Calculated properties

According to DFT (PBE), the marcasite-type OsP2 (010) surface in Pnnm, No. 58 (14.7 Å thick film) has an electron affinity (EA) of 4.9 eV. According to PET-OMat-S (machine-learned potential), a neutral vacancy on the tellurium sublattice (next to 6 Sb) in BiSbTe3 in C2/m, No. 12 (30-atom supercell, referenced to the pure elements) (remark: doubtful: it includes the strain energy of another functional's geometry) has an energy of formation of 1.3 eV. At the hybrid DFT (HSE06) level, neutral interstitial carbon in Si5C3 in P-43m, No. 215 (calculated in a cell of 32 atoms) shows a calculated largest gap near E_F of 0.937 eV, a calculated energy of the lowest unoccupied state relative to the highest occupied state of 0.937 eV, a net spin magnetization integrated over the cell of 2 Bohr magnetons and a highest spin magnetic moment among all atomic sites of 0.366 Bohr magnetons. According to MS2, a sheet of α-SnSe in Pnma (3 layers) has an electron affinity (EA) of 3.7 eV. When SnSe (orthorhombic (GeS-type, Pnma)) is measured, the electron affinity is 4.03 eV ((100) face, photoemission plus optical absorption). According to DFT (r2SCAN), the zinc-blende Sn0.5Ge0.5 (110) surface (4.3 Å layer with hydrogen surface passivation) has an ionization potential of 5.0 eV. At the hybrid DFT (HSE06) level, the ordered Cd0.5Zn0.5O (11-20) surface in R3m, No. 160 (5.1 Å thick film) shows an electron affinity (EA) of 4.2 eV. At the PET-OMAD-S+D3(BJ) (machine-learned potential) level, ordered MgSn0.5Si0.5N2 in Pm, No. 6 shows a volume per atom of 12 Å³/atom. At the DFT (r2SCAN) level, Mg4ZnCd2O7 in Cm, No. 8 shows an average distance from Zn to its 6 nearest neighbors of 2.196 angstrom and an average distance from Cd to its 6 nearest neighbors of 2.280 angstrom. According to DFT (r2SCAN), the CdGePAs (11-20) surface in R3m, No. 160 (8.1 Å thick film) has an electron affinity (EA) of 4.7 eV. According to DFT-LDA, Sc2YInO6 in R3 has an electron effective mass of 0.52 m_0. At the PBE+D3(BJ) level, germanium at the aluminum position in ordered Ga0.75Al0.25As in Pmm2, No. 25 (1-in-4 replacement) (remark: doubtful: it includes the strain energy of another functional's geometry) shows a substitution energy E_sub of 1.6 eV. At the SCAN level, a (101) film of PtS (about 9 Å thick, with Se for the outermost S) shows an ionization potential of 5.4 eV. According to DFT-LDA, the Ga2AsCl (100) surface in Pmn21, No. 31 (6.0 Å thick film) has a calculated E_g^dir of 1.043 eV. At the DFT (PBEsol) level, a 2D form of GeBiSbSe4 (remark: doubtful) shows a work function φ of 5.6 eV. According to PBE+D3, a 2D form of BiSb3Te6 in Cm, No. 8 (1L nanosheet) has an ionization potential of 5.0 eV. At the revPBE level, the (100) surface of WAs2 in C2/m (16.0 Å film) (remark: doubtful: it includes the strain energy of another functional's geometry) shows a surface energy of 1.0 J m⁻². At the DFT (r2SCAN) level, the MgTaNbO6 (100) surface in P-421m, No. 113 (9.5 Å thick film) shows an ionization potential of 8.3 eV. At the DFT (PBE) level, a neutral vacancy on the tin sublattice (site 2 of 3) in ordered Sn0.5Si0.5C in P3m1, No. 156 (36-atom supercell, referenced to the pure elements) shows an energy of formation of 5.0 eV. According to hybrid DFT (HSE06), a sheet of W2Se3Te in P21/m (2 layers) has an ionization potential of 4.8 eV. At the MACE-MPA-0 (machine-learned potential) level, the (100) surface of CrFeAs in P4/nmm (7.1 Å film) shows a surface energy of 1.4 J m⁻². According to DFT (PBE), CdZnTe2 in P3m1 has a volume per atom of 34 Å³/atom. At the hybrid DFT (HSE06) level, a (11-20) film of Sr2NF (about 8 Å thick ({110} on the underlying cubic axes), with Br for the outermost F) shows an electron affinity (EA) of 1.7 eV. According to DFT (PBE), the CaNi2Si (10-10) surface in P63/mmc, No. 194 (3.4 Å thick film) (remark: doubtful: the k-mesh, or the interpolation on it, may be too coarse) has a N(E) within ~0.2 eV of E_F of 0.769 states/eV per atom. According to DFT (PBEsol), the InGaAlP3 (11-20) surface in P3m1, No. 156 (8.0 Å thick film) has a calculated energy gap of 1.4 eV.